Computed values

## ordered Hf0.25Zr0.75 (Imm2, orthorhombic)
DFT-PBE results
ΔHf: 0.00 eV atom⁻¹

## ordered Ge0.5Si0.5O2 (C222_1, orthorhombic)
RPBE results
remark: doubtful: it includes the strain energy of another functional's geometry
ΔHf: -1.92 eV atom⁻¹

## Al6P2As3Sb (Cm)
PET-MAD-S 1.6 (machine-learned potential) results
ΔHf: -0.57 eV atom⁻¹

## In6TeSSe4 (Cm, monoclinic)
PBE+D3(BJ) results
ΔHf: -0.46 eV atom⁻¹

## Li4InVO6 (Cm, monoclinic)
DFT-PBEsol results
ΔHf: -2.11 eV atom⁻¹

## TiSiGe (Fdd2)
DFT-PBEsol results
ΔHf: -0.57 eV atom⁻¹

## ScTaNb2Re2 (Imm2, orthorhombic)
PET-OMAD-S (machine-learned potential) results
ΔHf: -0.08 eV atom⁻¹

## CdZn4SSe4 (Imm2)
PET-MAD-S 1.6+D3(BJ) (machine-learned potential) results
ΔHf: -0.86 eV atom⁻¹

## ZrNbSn4S6Se6 (P3m1)
PBE+D3(BJ) results
ΔHf: -0.68 eV atom⁻¹

## NbNO (C2/m, monoclinic)
DFT-PBEsol results
ΔHf: -1.84 eV atom⁻¹

## InSc2GaAl2N6 (Cm, monoclinic)
DFT-r2SCAN results
remark: doubtful: it includes the strain energy of another functional's geometry
ΔHf: -1.23 eV atom⁻¹

## Ga5N2P2As (R3m)
TPSS results
remark: doubtful: it includes the strain energy of another functional's geometry
ΔHf: -0.16 eV atom⁻¹

## PtAg2Au3 (P4mm, tetragonal)
DFT-r2SCAN results
remark: doubtful: it includes the strain energy of another functional's geometry
ΔHf: 0.02 eV atom⁻¹

## AgCuI2 (P3m1, trigonal)
DFT-PBE results
remark: doubtful: it includes the strain energy of another functional's geometry
ΔHf: -0.21 eV atom⁻¹

## Bi3Ni3S8 (R-3m)
PET-OMat-S (machine-learned potential) results
ΔHf: -0.16 eV atom⁻¹

## YTaO4 (yttrium orthotantalate) (I-4m2, tetragonal)
DFT-PBE results
ΔHf: -3.20 eV atom⁻¹
measured: YTaO4 (M' monoclinic, P2/c): formation enthalpy -2067 kJ/mol (powder, 298 K, oxide melt solution calorimetry with literature oxide enthalpies)